fluorite-type PtAl2 (space group Fm-3m) | r2SCAN | V/N: 17.1 Å³/atom; vs observed: volume = 17.20 Å³/atom (diffraction)